rhombohedral Ta3WMo3 in R3m, under biaxial strain of -1.5% in the (0001) plane
functional: PBEsol
atomic volume: 16 Å³/atom

TiTa in P3m1, at 6 GPa
functional: PET-OMat-S (machine-learned potential)
atomic volume: 17 Å³/atom

monoclinic InAlN2 in Cm, under biaxial strain of -1.2% in the (100) plane
functional: r2SCAN
atomic volume: 13 Å³/atom

marcasite-type RuP2 in Pnnm
functional: LAK
atomic volume: 15 Å³/atom
lab value: volume = 14.42 Å³/atom (diffraction)